Calculated properties

## AgSn4Se5 (I4/m), (110) surface, 6.5 Å film
r²SCAN results
electronic DOS in a window of about ±0.2 eV centered on the Fermi energy: 0.372 states/eV per atom

## C14 TiZn2 (P63/mmc)
r²SCAN results
volume per atom: 14.8 Å^3/atom
observed: volume 15.19 Å³/atom (diffraction)

## Co2 N1 (Pnnm, #58), (100) slab, film 4.2 angstroms in thickness
PBEsol results
workfunction: 4.71 eV

## Cd4 Hg2 S3 Te3 (P1, #1)
r²SCAN results
lattice constant a: 4.414 Å
b: 7.214 Å
cell length c: 11.62 Å

## Nb3AlC2N2 (P3m1), neutral Nb vacancy (next to 4 C), 32-atom cell
r²SCAN results
average outward breathing displacement of the defect's nearest neighbours: 0.066 Å
maximum atomic displacement in the host lattice: 0.115 Å

## ZrRuIn, (010) film, about 12 Å thick ({001} on the underlying tetragonal axes), with Zn for the outermost In
PBEsol results
workfunction: 3.12 eV

## Ag1 Au1 K2 Te2 (P-6m2, #187), (11-20) slab, film 4.7 angstroms in thickness
WC results
CBM depth below vacuum: 1.76 eV

## As2 La1 Pd2 Sr1 (Imm2, #44)
PBEsol results
shear sound speed (polycrystalline): 2.284 km s⁻¹
Debye characteristic temperature from elastic data: 270.5 K